Simulation summary

In3PAsSb (Imm2, orthorhombic)
functional: DFT-PBEsol
incompressibility: 53 GPa

cubic ScN
functional: DFT-PBE
incompressibility: 201 GPa
experiment: bulk modulus = 221 GPa (powder, synchrotron XRD in a diamond anvil cell to 53.9 GPa)

Ti3Ni3Ga2B (Amm2)
functional: SevenNet-l3i5 (machine-learned potential)
remark: doubtful: it relaxed to a cell whose proportions differ from the given one's by over 8%
incompressibility: 146 GPa

In7Sb5As2 (R3m, rhombohedral)
functional: PET-OMAD-S (machine-learned potential)
incompressibility: 43 GPa

Mn2Ni5 (Immm, orthorhombic)
functional: MACE-MPA-0 (machine-learned potential)
incompressibility: 150 GPa

TaNbN (Cm, monoclinic)
functional: PET-OMAD-S (machine-learned potential)
incompressibility: 248 GPa

TiTaAl4 (Amm2, orthorhombic)
functional: PET-MAD-S 1.6 (machine-learned potential)
incompressibility: 116 GPa

Pd2AgAu (Fm-3m, cubic)
functional: DFT-PBEsol
incompressibility: 169 GPa

Pb3S2Se (P-3m1, trigonal)
functional: DFT-PBEsol
incompressibility: 58 GPa

Cu2CdTiSe4 (I-42m)
functional: SevenNet-l3i5 (machine-learned potential)
incompressibility: 56 GPa

Sn3Ge3N8 (R-3m, rhombohedral)
functional: SevenNet-0 (machine-learned potential)
incompressibility: 172 GPa

Na2KS3 (Amm2, orthorhombic)
functional: PET-MAD-S 1.6 (machine-learned potential)
incompressibility: 25 GPa

SnTiO3 (Pm-3m, cubic), same cell size and shape as SnZrO3
functional: MACE-MPA-0 (machine-learned potential)
incompressibility: 82 GPa
experiment: SnTiO3 (R-3): bulk modulus = 23 GPa (synchrotron powder diffraction in a diamond anvil cell to 19 GPa)

Al4AsSb3 (P-43m, cubic)
functional: DFT-r2SCAN
incompressibility: 60 GPa

CsLiTeO4 (I-4)
functional: PET-MAD-S 1.6 (machine-learned potential)
incompressibility: 28 GPa

Ni
functional: DFT-PBE
incompressibility: 196 GPa
experiment: bulk modulus = 177.3 GPa (fcc)

ZrTiO2 (P-6, hexagonal)
functional: SevenNet-l3i5 (machine-learned potential)
incompressibility: 200 GPa

In4SeS3 (Pm)
functional: DFT-PBEsol
incompressibility: 33 GPa

Fe3NiSb4 (P2/m)
functional: SevenNet-l3i5 (machine-learned potential)
incompressibility: 116 GPa

RbMgF3 (Pm-3m, cubic), same cell size and shape as KMgF3
functional: DFT-PBEsol
incompressibility: 92 GPa

Sn2GeSiO8 (I-4, tetragonal)
functional: MACE-MPA-0 (machine-learned potential)
incompressibility: 191 GPa

Sn2SbBr (P-6m2, hexagonal), same cell size and shape as Sn2SbCl
functional: DFT (LDA)
remark: doubtful: differences from other cells or methods may come from unequal k-meshes, smearings or other settings
incompressibility: 55 GPa

PbHgTe2 (P4/mmm, tetragonal)
functional: r²SCAN+rVV10
incompressibility: 47 GPa

BaSr2Ti3O9 (P-3m1, trigonal)
functional: rigid-ion Morse (force field)
incompressibility: 166 GPa